First-principles data

Formula, Space group, Case, experiment, Functional, Volume [Å³ per atom]
ordered Hf₁.₅Ti₀.₅Ge, #42, -, -, hybrid DFT (HSE06), 19
AlGa₂N₂P, #156, -, -, PET-MAD-S 1.6 (machine-learned potential), 14
ordered Cd₀.₅Hg₀.₅Se₀.₅S₀.₂₅Te₀.₂₅, #6, -, -, DFT (PBEsol), 29
BiLiCs₂Cl₆, #225, -, -, SevenNet-0+D3(BJ) (machine-learned potential), 29
RuTi, #62, -, RuTi (Pm-3m): volume 14.42 Å³/atom (diffraction), SOGGA11, 15
Nb2N, P42/mnm, -, -, DFT (PBEsol), 13
ordered Ga₀.₇₅Al₀.₂₅N, #121, -, -, DFT (r2SCAN), 11
InGa2Al3As6, P3m1, -, -, DFT (PBEsol), 24
MgIn2SnAs4, I-42m, at 2 GPa, -, PBEsol+D3(BJ), 26
AlPt₂La, #166, -, -, DFT (r2SCAN), 21
AuKS₂, #127, -, -, DFT (PBEsol), 24
Ge₆SiC, #156, -, -, DFT (r2SCAN), 20
AgScSr₂O₄, #123, -, -, hybrid DFT (HSE06), 17
CrTiSi₄C₆, #25, -, -, MACE-MPA-0 (machine-learned potential), 11
Hf₄AlN₄, #87, external pressure of 8 GPa, -, DFT (r2SCAN), 12
ZrRu₄Ge₃, #229, -, -, PET-OMat-S (machine-learned potential), 15